Computed values

Task: estimate the GW (G0W0@PBE) result for GeSiS4 (I-4, tetragonal).
Answer: calculated direct band gap 3.998 eV

Task: estimate the PBE result for Zr2O3Te (Pmm2, orthorhombic).
Answer: E_f -2.55 eV per atom

Q: What does HSE06 give for VBiN2F2 (Cmmm, orthorhombic) (+6.75% shear strain between [001] and [100])?
A: The calculated band gap E_g is 0.00 eV.

Q: What does MACE-MPA-0 (machine-learned potential) give for NiCo4Fe5 (P4/mmm, tetragonal)?
A: The frequency of the lowest Γ-point optical mode (negative values denote imaginary frequencies) is 89.86 1/cm.

Task: estimate the SevenNet-l3i5 (machine-learned potential) result for TaK2SbO6 (P4/mmm, tetragonal).
Answer: E_f -2.10 eV per atom

Q: What does PBEsol give for SnInAg7Au (Pm, monoclinic)?
A: The cell volume per atom is 18.2 A^3/atom.

Q: What does PBE+U give for Rb2Ni6O7 (Pnnm)?
A: The magnetic moment per atom is 0.00 μB per atom.

Task: estimate the r2SCAN result for ZrHf5N6 (P-6m2, hexagonal) (-1% biaxial strain in the (0001) plane).
Answer: cell volume per atom 11.4 A^3/atom

Task: estimate the PBE result for MoZrN2 (P-6m2, hexagonal).
Answer: cell parameter a 3.004 Å, crystal density 8.090 g cm⁻³, ⟨d_NN⟩ 2.199 Å, smallest first-neighbour distance of nitrogen 2.159 Å and largest N–ligand distance in the first coordination shell 2.570 Å

Task: estimate the PBEsol result for 2H-SiGe (-2.4% uniaxial strain along [11-20]).
Answer: cell parameter a 3.894 Å, length of lattice vector c 6.460 Å, crystal density 4.004 g cm⁻³, ⟨d_NN⟩ 2.373 Å, smallest first-neighbour distance of silicon 2.373 Å and largest Si–ligand distance in the first coordination shell 2.406 Å

Q: What does PBE+U give for AgCrVO5 (Pmn21)?
A: The largest atomic spin magnetic moment is 2.150 Bohr magnetons.

Q: What does r2SCAN give for In2Sc5N7 (I4/mmm, tetragonal) (+1.5% uniaxial strain along [001], other dimensions held)?
A: The calculated direct band gap is 0.668 eV.

Q: What does MACE-MPA-0 (machine-learned potential) give for AlGaIn2Sb4 (Cm, monoclinic) (+3% biaxial strain in the (001) plane)?
A: The cell volume per atom is 33.8 A^3/atom.

Task: estimate the r²SCAN+D3(BJ)-ATM result for cassiterite (SnO2).
Answer: calculated direct band gap 1.824 eV
Experimentally, SnO2 (P42/mnm) has a band gap of 3.8 eV (rutile, powder, UV-vis-NIR diffuse reflectance).

Q: What does rVV10 give for Hg2SSe (Amm2, orthorhombic)?
A: The E_f is 0.03 eV per atom.

Q: What does PBEsol give for Ru6GaSn (P-6m2) (on the lattice of Mn6GaSn)?
A: The ⟨d_NN⟩ is 2.567 Å and the Ru-site bond length averaged over the 12 nearest neighbours is 2.596 Å.

Q: What does rev-vdW-DF2 give for an atomically thin sheet of Pb3CdO4 (+1.6% biaxial strain in its plane) (remark: doubtful)?
A: The electron affinity is 2.96 eV.

Q: What does PBE give for SrCaNb2O6 (P4/mmm)?
A: The N(E) within ~0.2 eV of E_F is 0.257 states/eV per atom.

Q: What does LDA give for NaRb3H4 (Pmmm)?
A: The incompressibility is 15 GPa.

Task: estimate the PET-OMat-S (machine-learned potential) result for FeTa4S8 (F-43m, cubic).
Answer: longitudinal wave speed c_L in a polycrystal 4.071 km s⁻¹, v_t (polycrystal) 1.860 km s⁻¹ and Debye temperature Θ_D from the average sound velocity 232.4 K

Q: What does SCAN give for TaMoS2Se2 (P3m1) (remark: doubtful: it includes the strain energy of another functional's geometry)?
A: The E_f is -0.88 eV per atom.

Task: estimate the PBE result for Ga3As2Sb (P3m1, trigonal).
Answer: cell volume per atom 25.8 A^3/atom

Q: What does PBEsol give for NaCl-type InTe?
A: The calculated band gap E_g is 0.00 eV.
In the lab, InTe (tetragonal TlSe-type, I4/mcm) shows a band gap of 0.4 eV (77 K, scanning tunnelling spectroscopy).

Task: estimate the WC result for TiTaC2 (R-3m) (+1% uniaxial strain along [0001]).
Answer: N(E) within ~0.2 eV of E_F 0.297 states/eV per atom and mean Fermi velocity ⟨v_F⟩ 6.801 10⁵ m/s